Simulation summary

Task: estimate the r²SCAN+D3(BJ)-ATM result for BaAu2O4 (I41/a) (+2.4% uniaxial strain along [001]).
Answer: static permittivity 10.2

Task: estimate the GGA-PBEsol result for BaPtO3 (P63mc).
Answer: static permittivity 13.5

Q: What does r²SCAN give for CsRb2BiF6 (R3) (-0.5% biaxial strain in the (0001) plane)?
A: The static permittivity is 6.3.

Q: What does BLYP give for cubic perovskite strontium hafnium oxide (at 10 GPa)?
A: The static permittivity is 189.9.
In experiments on SrHfO3 (orthorhombic perovskite, Pnma) at ambient pressure, the static permittivity is 26.2 (300 K, parallel-plate capacitance).

Q: What does GGA-PBEsol give for ferroelectric orthorhombic zirconium(IV) oxide (+0.5% biaxial strain in the (010) plane)?
A: The static permittivity is 26.7.
Measurements on unstrained ZrO2 (phase not stated) find a static permittivity of 25.

Q: What does SG4 give for Li2ZnBr3Cl (Cm)?
A: The static permittivity is 5.2.

Q: What does r²SCAN give for Mg2HfO4 (C2/m) (-2.25% biaxial strain in the (100) plane, other dimensions held)?
A: The static permittivity is 11.0.

Q: What does GGA-PBEsol give for Rb2CaSnO4 (P2/m)?
A: The static permittivity is 13.4.

Task: estimate the GGA-PBEsol result for pyrite-type cadmium peroxide (-2.4% biaxial strain in the (110) plane).
Answer: static permittivity 10.0

Q: What does r²SCAN give for BaMgAsF (P4/nmm) (on the lattice of BaMgPF)?
A: The static permittivity is 12.1.

Q: What does GGA-PBEsol give for Be4Se3O (P-43m) (+2% uniaxial strain along [110])?
A: The static permittivity is 10.0.

Q: What does GGA-PBEsol give for NaLiBe2P2 (P-3m1)?
A: The static permittivity is 14.4.